ramsdellite-type titania (+2.4% biaxial strain in the (100) plane) was studied in DFT-PBEsol, where its theoretical smallest direct gap equals 2.588 eV. Measurements on unstrained TiO2 (anatase, I41/amd) find a smallest direct gap of 3.98 eV (experiment quoted from earlier work).
Sr2AlNbO6 [Fm-3m] (+1.6% uniaxial strain along [110], other dimensions held) was studied in DD-PBE0, where its theoretical smallest direct gap equals 5.070 eV.
Within TPSSh, CuGaI4 [I-4] is found to have a theoretical smallest direct gap of 2.620 eV.
Zn2HgAsI3 [Pm] (+1.6% biaxial strain in the (010) plane) was studied in DFT-HSE06, where its theoretical smallest direct gap equals 1.560 eV, its energy relative to the unstrained cell equals 1.708 meV/atom and its mean in-plane stress, positive in tension equals 0.461 GPa.
Mg3BN3 [P4/mmm] (started as Pmmm) was studied in AM05, where its theoretical smallest direct gap equals 0.454 eV.
Within SCAN0, ZnIr2Se4 [Fd-3m] is found to have a theoretical smallest direct gap of 2.627 eV.
Within DD-r2SCANH, CdBiS2I [C2/m] is found to have a theoretical smallest direct gap of 2.608 eV.
ZrPb2S5Se [P3m1] was studied in r2SCAN+rVV10, where its theoretical smallest direct gap equals 0.670 eV.
As2Te5 [Fdd2] was studied in DFT-HSE06, where its theoretical smallest direct gap equals 1.302 eV and its hole mass (harmonic mean over directions) equals 0.338 m_e.
Within GW (G₀W₀@r2SCAN), Ga2AlAs3 [I-4m2] is found to have a theoretical smallest direct gap of 1.977 eV.
Within r2SCAN0, AsP5 [Cm] is found to have a theoretical smallest direct gap of 1.500 eV.
Within r2SCAN0+SOC, Cd4S2SeTe [R3m] is found to have a theoretical smallest direct gap of 1.349 eV.
Within HSE06+D3(BJ), silicon monotelluride [Cmc21] is found to have a theoretical smallest direct gap of 1.242 eV.
SrAl2O4 [Fd-3m] was studied in HISS, where its theoretical smallest direct gap equals 6.483 eV. In experiments on SrAl2O4 (P21), the band gap is 6.5 eV.
Al4P3As [P-4m2] (+1.6% uniaxial strain along [100]) was studied in DFT-HSE06, where its theoretical smallest direct gap equals 2.108 eV.
PbCaO2 [Pnma] (at 8 GPa) was studied in DD-r2SCANH, where its theoretical smallest direct gap equals 3.713 eV.
LaScS3 [Cmcm] (on the lattice of LaYS3) was studied in DFT-r2SCAN, where its theoretical smallest direct gap equals 1.452 eV.
Within DFT-HSE06, CsKRb2Li4Te4 [I4mm] (-0.75% biaxial strain in the (001) plane) is found to have a theoretical smallest direct gap of 3.124 eV.
Within HISS, Ba3InN3 [P63/m] (on the lattice of Ba3GaN3) is found to have a theoretical smallest direct gap of 1.583 eV.
Within DFT-HSE06, K6OTe2 [P-3m1] is found to have a theoretical smallest direct gap of 2.584 eV.
Within BEEF-vdW, N2H8AtCl [F-43m] (at 3 GPa) is found to have a theoretical smallest direct gap of 3.977 eV.
Within DD-RSH-CAM, ilmenite-type LN (+1% biaxial strain in the (0001) plane) is found to have a theoretical smallest direct gap of 6.886 eV. Experimentally, unstrained LiNbO3 (R3c) has a smallest direct gap of 3.9 eV (single crystal, 298 K, direct transition).
Within DFT-HSE06, MgHgBeS3 [Imm2] (-4.5% biaxial strain in the (001) plane, other dimensions held) is found to have a theoretical smallest direct gap of 2.755 eV, an energy relative to the unstrained cell of 41.25 meV/atom and a mean in-plane stress, positive in tension of -7.844 GPa.
HfTi2SiC4 [P3m1] (-0.8% biaxial strain in the (0001) plane) was studied in DFT-HSE06, where its theoretical smallest direct gap equals 1.570 eV.
Cu2HgSnS4 [I-42m] (+2% uniaxial strain along [110], other dimensions held) was studied in DFT-HSE06, where its theoretical smallest direct gap equals 0.668 eV. In the lab, unstrained Cu2HgSnS4 (I-42m) shows a band gap of 0.83 eV (powder, UV/Vis/NIR diffuse reflectance).
Within HISS, Cu2CdSiSeTe3 [Cm] (-3% uniaxial strain along [100]) is found to have a theoretical smallest direct gap of 1.738 eV, an energy relative to the unstrained cell of 5.408 meV/atom and a uniaxial stress, positive in tension of -2.183 GPa.
Within DFT-PBEsol, CaAl2SeTe3 [P1] (remark: doubtful: the cells may differ in a second way, such as a distortion that only some of them made, so their differences needn't come from the stated change) is found to have a theoretical smallest direct gap of 2.402 eV.
BiN2F5 [Immm] (+1.2% shear strain between [010] and [100]) was studied in evGW0@r2SCAN, where its theoretical smallest direct gap equals 7.040 eV.
Within DFT-HSE06, MgCd3Se4 [P-43m] (on the lattice of MgCd3S4) is found to have a theoretical smallest direct gap of 2.457 eV.
MgLa2SnO6 [R-3] (+1.6% uniaxial strain along [0001]) was studied in DFT-HSE06, where its theoretical smallest direct gap equals 6.161 eV, its energy relative to the unstrained cell equals 2.123 meV/atom and its uniaxial stress, positive in tension equals 3.286 GPa.
Within MN12-SX, Sc2SiGeO7 [Cm] (-2.25% biaxial strain in the (001) plane, other dimensions held) is found to have a theoretical smallest direct gap of 6.944 eV.
Within MGGAC, Rb2ThAu2Se4 [C2/m] is found to have a theoretical smallest direct gap of 1.493 eV.